Crystal & Symmetry & Theory & Average volume per atom [Å³/atom] & observed \\
\hline
Ag3PO4 & R3c & r²SCAN & 13.7 & Ag3PO4 (P-43n): volume = 13.68 Å³/atom (diffraction) \\
Pb2Bi2O4S & P2/m & rev-vdW-DF2 & 21.9 & - \\